{"formula": "tetragonal PdNi₃", "sg": "I4/mmm", "xc": "PBEsol+SOC", "net spin moment [μ_B/atom]": 0.59, "measured": "Ni0.75Pd0.25 (alloy, Fm-3m): saturation moment per atom = 0.59 μB"}
{"formula": "Nb3Mn5Co3Ga", "sg": "P3m1", "xc": "OFR2", "remark": "doubtful: it includes the strain energy of another functional's geometry", "formation enthalpy [eV per atom]": -0.17}
{"formula": "rhombohedral Sr₈Ir₄Fe₃Co", "sg": "R3m", "case": "same cell size and shape as Sr₈Ir₄CoPt₃", "xc": "PBEsol", "average nearest-neighbor distance [Å]": 2.816, "average of the 3 shortest interatomic distances from the Fe site [Å]": 2.492}
{"formula": "Sc2InS", "sg": "P63/mmc", "xc": "PET-OMat-S (machine-learned potential)", "minimum optical phonon frequency ω_min at the Γ point (imaginary modes negative) [1/cm]": 53.51}
{"formula": "monoclinic BiSbTe₃", "sg": "Cc", "xc": "revTPSS", "mean atomic volume [A^3/atom]": 33.1}
{"formula": "Co4Ni", "sg": "Immm", "case": "-2% biaxial strain in the (100) plane", "xc": "PBEsol", "remark": "doubtful", "E(ε) − E(0) [meV per atom]": 12.91}
{"formula": "rhombohedral ScInGaNiO₆", "sg": "R3", "xc": "r2SCAN+rVV10", "formation enthalpy [eV per atom]": -2.17}
{"formula": "trigonal beryllium silicon nitride", "sg": "P3m1", "xc": "HSE06@PBE", "calculated bandgap energy [eV]": 4.29}
{"formula": "cubic TiCoPtAl", "sg": "F4̄3m", "xc": "PBEsol", "mean atomic volume [A^3/atom]": 13.7}
{"formula": "γ-germanium telluride", "case": "external pressure of 2 GPa", "xc": "mBEEF", "remark": "doubtful: so small a gap may close between the k-points", "photon energy at which the absorption coefficient reaches 10 μm⁻¹ [eV]": 0.400, "reflectivity at 589 nm [%]": 80.62, "n(589 nm)": 2.896, "k (589 nm)": 6.678, "n(193 nm)": 1.877, "k (193 nm)": 1.725, "measured": "GeTe (R3m) at ambient pressure: refractive index = 6"}
{"formula": "orthorhombic Pd₂AgSn", "sg": "Pmmm", "xc": "r2SCAN", "reflectivity at 589 nm [%]": 62.38, "n(589 nm)": 2.225, "k (589 nm)": 3.641, "n(193 nm)": 1.358, "k (193 nm)": 1.651}
{"formula": "orthorhombic Al₂In₂SbTe₃", "sg": "Imm2", "xc": "MS-PBEl", "average DOS within approximately ±0.2 eV of the Fermi level [states/eV per atom]": 0.334}
{"formula": "monoclinic BaCaAl₄O₈", "sg": "Pm", "xc": "HSE12", "photon energy at which the absorption coefficient reaches 10 μm⁻¹ [eV]": 7.382, "reflectivity at 589 nm [%]": 7.051, "n(589 nm)": 1.723, "k (589 nm)": 0.000, "n(193 nm)": 1.940, "k (193 nm)": 0.000}
{"formula": "tetragonal TaCo₃", "sg": "I4/mmm", "case": "same cell size and shape as TaIr₃", "xc": "vdW-DF-cx", "average DOS within approximately ±0.2 eV of the Fermi level [states/eV per atom]": 1.274, "spin polarisation in the vicinity of the Fermi level [%]": -70.10, "maximum atom-resolved spin moment [μB]": 1.133}
{"formula": "cubic MgAu₂Ga", "sg": "Fm3̄m", "xc": "LDA", "formation enthalpy [eV per atom]": -0.41}
{"formula": "orthorhombic LaZr₂Pb", "sg": "Cmcm", "xc": "HSE06", "calculated bandgap energy [eV]": 0.00}